Calculated properties

## β-GaS (space group P6₃/mmc), cadmium replacing gallium, 1 in 16
r2SCAN+D3(BJ) results
remark: doubtful: the moment doesn't fit the electron count, so bands are partly filled on this k-mesh
net spin moment of the cell: 0.570 μB
largest spin moment on one atom: 0.065 μB

## ZrInSb₂ (space group Amm2)
DFT (r2SCAN) results
lattice constant a: 4.324 Å
lattice constant b: 4.033 Å
lattice constant c: 11.52 Å

## Mo6BiSe8 (space group R-3), W substituting for Mo, 1 in 12
DFT (r2SCAN) results
remark: doubtful: the cells may differ in a second way, such as a distortion that only some of them made, so their differences needn't come from the stated change
substitution energy: 0.53 eV

## stishovite (SiO₂), sodium replacing silicon, 1 in 16
hybrid DFT (HSE06) results
computed widest gap near the Fermi level: 6.238 eV
net spin moment of the cell: 3 μB
largest spin moment on one atom: 0.354 μB
expt.: undoped SiO2 (P42/mnm): optical gap 8.75 eV (single crystal, 290 K, optical absorption threshold)

## Ag₂FeSnSe₄ (space group Pmn2₁), vanadium replacing tin, 1 in 4
DFT-PBEsol results
remark: doubtful: it includes the strain energy of another functional's geometry
substitution energy: 0.03 eV

## Fe₂Si (space group P6̄2m), (101̄0) facet, 11.1 Å film
DFT-PBEsol results
net moment: 1.31 μB/atom

## SnSi₃C (space group Imm2)
PET-MAD-S 1.6 (machine-learned potential) results
bulk modulus: 104 GPa

## Sr₃Sn₂O₇ (space group Cmcm)
WC results
remark: doubtful: it includes the strain energy of another functional's geometry
energy of formation: -2.53 eV/atom

## Cr₃N (space group P312), neutral helium in an interstitial position, 24-atom cell, N-rich
hybrid DFT (HSE06) results
remark: doubtful: it includes the strain energy of another functional's geometry
defect formation energy: 2.57 eV

## Pd5Au2Cu (space group I4/mmm)
DFT-PBEsol results
energy of formation: -0.07 eV/atom

## Y₃Cu₂ (space group Cmmm), (1 0 0) facet, 8.9 Å film
DFT (r2SCAN) results
work function: 3.16 eV

## IrNi₃CuAl₅ (space group P4mm)
MACE-MPA-0 (machine-learned potential) results
elastic constant C44: 107.4 GPa
Poisson's ratio (Hill average): 0.319
longitudinal speed of sound in a polycrystal: 6.052 km/s
transverse speed of sound in a polycrystal: 3.120 km/s
elastic Debye temperature: 447.5 K

## MgScAlO₄ (space group Imma), neutral scandium-on-aluminum antisite, 28-atom cell
TM results
computed widest gap near the Fermi level: 4.151 eV
computed gap between filled and empty levels: 4.151 eV

## PtPd₂Cu₉ (space group P4/mmm), neutral copper vacancy (site 2 of 4), 48-atom cell, from the pure elements
hybrid DFT (HSE06) results
remark: doubtful: it includes the strain energy of another functional's geometry
defect formation energy: 1.20 eV

## ScInGaN3 (space group C2)
OFR2 results
computed widest gap near the Fermi level: 1.975 eV
computed gap between filled and empty levels: 1.975 eV

## Sc2TeSe (space group R3m), I substituting for Te, 25% I
r2SCAN+SOC results
density of states within about 0.4 eV of the Fermi level: 0.592 states/eV per atom

## ZnIn₂SnSb₄ (space group I4̄2m), (1 0 0) facet, 6.4 Å film
DFT (r2SCAN) results
surface energy: 0.64 J/m2

## Sr₂AuZn₄Al₃ (space group P4̄m2), neutral aluminum vacancy (4-fold site), 40-atom cell, from the pure elements
r2SCAN+SOC results
defect formation energy: 1.05 eV

## SrCrNiP₂ (space group I4̄m2)
DFT (r2SCAN) results
lattice constant a: 3.811 Å
lattice constant c: 11.87 Å

## Ta₂AlC (space group R3m)
DFT-PBEsol results
energy of formation: -0.57 eV/atom

## Ca2Zn3 (space group Immm)
DFT (r2SCAN) results
lattice constant a: 4.439 Å
lattice constant b: 5.331 Å
lattice constant c: 9.470 Å
density: 4.095 g/cm³
mean distance to the nearest neighbour: 2.820 Å
shortest distance between two atoms: 2.591 Å

## Ca₂Ni₃O₈ (space group C2/m), (1 1 0) facet, 5.0 Å film
hybrid DFT (HSE06) results
electron affinity: 4.37 eV

## MgNi2AuN (space group P4/mmm), Co substituting for Mg, 1 in 6
hybrid DFT (HSE06) results
remark: doubtful
net spin moment of the cell: 1.829 μB
largest spin moment on one atom: 2.036 μB

## Hf₂Zr₃S₇Se₃ (space group Cm)
rev-vdW-DF2 results
remark: doubtful
mean electron mass: 0.58 m_e